ZnO in F-43m, +2% biaxial strain in the (111) plane / PBEsol+D3(BJ) (remark: without LO-TO splitting) / highest-frequency Γ mode without LO–TO splitting: 420 cm-1 [lab value: unstrained ZnO (P63mc): highest zone-centre phonon 551.7 cm⁻¹ (single crystal, 10 K, inelastic neutron scattering)]
GaBP2 in P3m1, -1.6% biaxial strain in the (0001) plane / DFT (PBEsol) (remark: without LO-TO splitting) / highest-frequency Γ mode without LO–TO splitting: 712 cm-1
WZ GaAs, (0001) in-plane biaxial strain of +1.5% / RPBE / lowest q = 0 optical phonon frequency ν_opt (minus sign if imaginary): 53.82 cm-1
rock-salt CaS in Fm-3m, -1% uniaxial strain along [001] / DFT (PBE) / energy difference ΔE with respect to the unstrained lattice: 0.943 meV/atom / tension-positive uniaxial stress: -1.232 GPa